DFT results

Calculations on CaCrO4 in I41/amd (+0.75% biaxial strain in the (001) plane) with revPBE yield a volume of 14.9 Å³/atom. When unstrained CaCrO4 (I41/amd) is measured, the volume is 13.89 Å³/atom (diffraction).

With LDA, we obtain for ordered MgS0.5Se0.5 in P3m1 a density of 2.805 g/cm³, a mean distance to the nearest neighbour of 2.463 Å, a lattice constant a of 4.068 Å, a lattice constant c of 13.19 Å and a mean distance from the Mg site to its 4 nearest neighbours of 2.486 Å.

With GGA-PBEsol, we obtain for ordered In0.5Al0.5N in R3m (at 8 GPa) a volume of 12.3 Å³/atom.

With r²SCAN, we obtain for MgGeN2 in R-3m a mean electron effective mass of 0.41 m_e.

With MACE-MPA-0+D3(BJ) (machine-learned potential), we obtain for ordered Sn0.5Si0.5O2 in P-3m1 a bulk modulus of 92 GPa.

With r²SCAN, we obtain for cristobalite-type BPO4 in I-4 (-1.5% uniaxial strain along [110], other dimensions held) (remark: doubtful) a hole mass (harmonic mean over directions) of 3.630 m_e.

Calculations on SnBi2Te4 in Cccm with HSE (remark: doubtful: the step to a band edge, which was taken from another method's bands, may not hold here) yield a calculated band gap of 0.18 eV.

With PET-OMat-S (machine-learned potential), we obtain for MnFeCo2Ni4 in Pmm2 (+0.5% biaxial strain in the (010) plane) a volume of 11.2 Å³/atom.

With PBEsol+D3(BJ), we obtain for AlB2N3 in P6_3/mmc a hole mass (harmonic mean over directions) of 2.103 m_e.

With PET-OMat-S (machine-learned potential), we obtain for Sn5SSe2Te2 in Imm2 a volume of 29.6 Å³/atom.

With GGA-PBEsol, we obtain for beta-Co a bulk modulus of 248 GPa. When it is measured, the bulk modulus is 187 GPa (fcc).

With GGA-PBEsol, we obtain for BeTe3 in P-42_1m a density of 5.602 g/cm³, a mean distance to the nearest neighbour of 2.660 Å, a lattice constant a of 7.164 Å, a lattice constant c of 4.526 Å and a mean distance from the Be site to its 14 nearest neighbours of 3.834 Å.

With GGA-PBEsol, we obtain for MoSi2-type Au2Al in I4/mmm (remark: without LO-TO splitting) a highest zone-center phonon frequency of 199 cm-1.

With MACE-MPA-0 (machine-learned potential), we obtain for Ag3Cu3Sn2 in Pmm2 a volume of 17.1 Å³/atom.

Calculations on SrFe2Mn2O8 in R-3 with r²SCAN yield a net magnetic moment of 0.00 μB/atom.

With HSE06@PBE, we obtain for CdMgGa4O8 in F-43m (+2% biaxial strain in the (001) plane, other dimensions held) a calculated smallest direct gap of 3.579 eV.